Formula  Space group  System  Functional  Remark  Result  experimental value
Hf$_{2}$NbCN$_{2}$  I4mm, No. 107  -  HSE06  -  density of states within about 0.2 eV of the Fermi level 0.252 states/eV per atom  -
TiZrTaSe6  P3m1  -  r2SCAN+rVV10  -  density of states within about 0.2 eV of the Fermi level 0.364 states/eV per atom  -
Li$_{2}$Hg$_{2}$PSb  R3m, No. 160  -1.5% strain applied along the [1$\bar{1}$00] axis  r2SCAN  -  lowest optical phonon at the zone centre (negative if imaginary) 27.83 cm⁻¹  -
Ti2Ta2C3  C2/m  on the lattice of Cr2Ta2C3  PBEsol  -  lowest optical phonon at the zone centre (negative if imaginary) 145.6 cm⁻¹  -
V$_{2}$W$_{2}$CN$_{3}$  Pmm2, No. 25  -  rVV10  -  density of states within about 0.2 eV of the Fermi level 0.302 states/eV per atom  -
CdMnSn  P4/nmm, No. 129  -  PBEsol+DMFT  not the ground state  largest lasting moment of a d shell in the paramagnet 4.262 μB; largest instantaneous moment of a d shell 4.354 μB  -
CdBiO$_{2}$I  I4mm, No. 107  -  PBEsol  -  computed band gap 1.59 eV  CdBiO2I (alloy, I4/mmm): band gap 2.52 eV (nanostructure, optical absorption edge)
Ga4N3P  Cm  on the lattice of Al4N3P  M06  -  computed smallest direct gap 1.360 eV  -